Calculated properties

## θ-TaN (P-6m2), (11-20) surface, 10.2 Å film
GGA-PBEsol results
work function: 4.49 eV
experiment: TaN (phase not stated): work function = 4.3 eV (film, approximate, gate metal)

## (111) Pd surface, 11.2 Å film
optB86b-vdW results
work function: 5.46 eV
experiment: work function = 5.55 eV ((111) face)

## (10-10) L11 CuNi surface, 5.7 Å film
GGA-PBEsol results
work function: 4.85 eV

## LaCoO3 (R-3c), (11-20) surface, 8.1 Å film
GGA-PBEsol results
work function: 4.95 eV

## (10-10) rhombohedral TaZrC2 surface (R-3m, No. 166), 5.6 Å film
DFT-LDA results
work function: 4.36 eV

## (100) rutile VO2 surface, 9.1 Å film
r²SCAN results
work function: 5.58 eV
experiment: VO2 (P21/c): work function = 4.81 eV

## (100) monoclinic Cu5Ni2 surface (C2/m, No. 12), 12.4 Å film
r²SCAN results
work function: 4.56 eV

## CrSi (P213), (001) surface, 4.5 Å film
GGA-PBEsol results
remark: doubtful
work function: 4.66 eV
experiment: CrSi (P213): work function = 3.47 eV (298 K)

## (001) cubic InTa4Te4Se4 surface (F-43m, No. 216), 16.8 Å film
GGA-PBE results
work function: 4.62 eV

## (110) tetragonal MoWGeSi3 surface (P4mm, No. 99), 9.1 Å film
GGA-PBEsol results
work function: 4.40 eV

## TiSi (Cmmm), (100) surface, 5.4 Å film
r2SCAN+rVV10 results
work function: 3.95 eV

## (100) orthorhombic PtCoGeSi surface (Pmn2_1, No. 31), 5.2 Å film
PW91 results
work function: 4.63 eV

## CuAl5 (Cmmm), (100) surface, 5.9 Å film
DFT-LDA results
work function: 4.43 eV

## (11-20) hexagonal Hg2Th surface (P6_3/mmc, No. 194), 7.2 Å film
GGA-PBEsol results
work function: 4.13 eV

## (110) orthorhombic NiSi surface (Pnma, No. 62), 8.4 Å film
GGA-PBEsol results
work function: 4.68 eV
experiment: NiSi (Pnma): work function = 4.82 eV

## (11-20) hexagonal WP surface (P-6m2, No. 187), 9.6 Å film
GGA-PBEsol results
work function: 4.77 eV